DFT results

SnWO5 [I4mm, No. 107]
functional: PBEsol+U
volume: 18.9 Å³/atom

NbRu [P-6m2, No. 187], using the MoRu cell parameters
functional: r2SCAN
remark: without LO-TO splitting
highest zone-center phonon: 237 cm-1

Na2Li2OSe [R-3m, No. 166]
functional: PBEsol
electron effective mass: 0.31 m_e

YScAl2O6 [P-3m1]
functional: PBE
theoretical smallest direct gap: 4.122 eV

BaSrHf2O6 [P4/mmm], -1% uniaxial strain along [110]
functional: PBE
remark: doubtful
hole mass (harmonic mean over directions): 1.296 m_e

Bi2VPO8 [I-4, No. 82]
functional: PBEsol
volume: 12.1 Å³/atom

ordered Cd0.8Hg0.2Te [I-4, No. 82], (001) biaxial strain, ε = +1%
functional: PBE+D3(BJ)
theoretical band gap: 0.39 eV
experiment: unstrained Cd0.8Hg0.2Te (alloy, F-43m): band gap 1.05 eV (300 K, optical transmission)

LiLaZrTiO6 [P2/m]
functional: PBE
remark: without LO-TO splitting
highest zone-center phonon: 762 cm-1

ordered W0.25Mo0.75S1.75Se0.25 [P3m1, No. 156], (0001) biaxial strain, ε = -1%
functional: r2SCAN+rVV10
volume: 18.1 Å³/atom

TiSi3O8 [Cmmm, No. 65], (100) biaxial strain, ε = -2.4%
functional: PW91
electron effective mass: 1.73 m_e

Ga5Al2NAs6 [Cm, No. 8]
functional: GFN1-xTB (tight binding)
remark: doubtful; without LO-TO splitting
highest zone-center phonon: 459 cm-1

ordered PtS1.5Se0.5, sheet
functional: rSCAN
remark: doubtful
electron affinity: 4.45 eV

MgZnSnO4 [Imma], +3% biaxial strain in the (001) plane, other dimensions held
functional: PBEsol
mean distance to the nearest neighbour: 2.071 Å
shortest distance from Zn to its first shell of neighbours: 2.157 Å
longest distance from Zn to its first shell of neighbours: 2.192 Å

Zn5Ga3 [R-3m, No. 166]
functional: PBE
remark: doubtful: it includes the strain energy of another functional's geometry
formation energy: 0.05 eV/atom

ordered Na0.75Li0.25FeO2 [P1, No. 1]
functional: PBEsol
remark: doubtful: it includes the strain energy of another functional's geometry
formation energy: -1.56 eV/atom

CoAuSn8 [C222, No. 21]
functional: LDA
theoretical band gap: 0.00 eV

ordered NiZnSb0.5As0.5 [P4mm, No. 99]
functional: optB88-vdW
formation energy: -0.04 eV/atom

rutile GeO2 [P42/mnm], at 9 GPa
functional: GW (G0W0 from PBE)
theoretical band gap: 4.24 eV
experiment: GeO2 (rutile, P42/mnm) at ambient pressure: band gap 4.68 eV (10 K, optical absorption)

ordered HgSe0.5S0.5 [P-4m2, No. 115], (100) biaxial strain, ε = -1.2%
functional: SevenNet-l3i5 (machine-learned potential)
energy relative to the unstrained cell: 1.695 meV/atom
mean in-plane stress, positive in tension: -0.784 GPa

LaScNiO4 [I4mm, No. 107]
functional: LAK
magnetic moment: 0.27 μB/atom

ordered Cd0.75Zn0.25Se [P3m1, No. 156]
functional: MACE-MPA-0 (machine-learned potential)
volume: 28.6 Å³/atom

Y2OTe2 [P-6m2, No. 187], ε_[0001] = +1%, uniaxial
functional: SevenNet-0+D3(BJ) (machine-learned potential)
volume: 27.2 Å³/atom

ordered Ge0.5Si0.5O2 [Cm, No. 8], under biaxial strain of -3% in the (100) plane, other dimensions fixed
functional: rigid-ion Morse (force field)
remark: doubtful: it relaxed to a cell whose proportions differ from the given one's by over 8%
mean in-plane stress, positive in tension: -2.671 GPa

3R-MoSe2 [R3m, No. 160], (0001) biaxial strain, ε = +1%
functional: GFN1-xTB (tight binding)
remark: doubtful: it relaxed to a cell whose proportions differ from the given one's by over 8%
volume: 20.5 Å³/atom

LaBiGa2S6 [P4/mmm, No. 123]
functional: PBE
remark: doubtful: it includes the strain energy of another functional's geometry
formation energy: -0.51 eV/atom

MgZn2O3 [Cm, No. 8], (010) biaxial strain, ε = -1%
functional: rigid-ion Morse (force field)
volume: 11.7 Å³/atom

ordered InTe0.25Se0.25S0.5 [P3m1, No. 156], (0001) biaxial strain, ε = +3%
functional: r2SCAN+D3(BJ)-ATM+SOC
theoretical band gap: 0.25 eV

ordered Mg0.75Zn0.25O [Pmm2, No. 25], under biaxial strain of +1.5% in the (010) plane, other dimensions fixed
functional: PBEsol
mean distance to the nearest neighbour: 2.037 Å
shortest distance from O to its first shell of neighbours: 2.030 Å
longest distance from O to its first shell of neighbours: 2.116 Å

GaSn2N [P63/mmc, No. 194]
functional: WC
remark: doubtful: the k-mesh, or the interpolation on it, may be too coarse
density of states within about 0.2 eV of the Fermi level: 0.385 states/eV per atom

TiSiC2 [P3m1, No. 156]
functional: MACE-MPA-0+D3(BJ) (machine-learned potential)
remark: without LO-TO splitting
highest zone-center phonon: 716 cm-1

Be3La2P4 [P-6m2], -0.75% biaxial strain in the (0001) plane
functional: PET-OMAD-S (machine-learned potential)
energy relative to the unstrained cell: 0.666 meV/atom
mean in-plane stress, positive in tension: -0.703 GPa

LaAs2FeO6 [R3m, No. 160]
functional: HSE06
theoretical band gap: 3.35 eV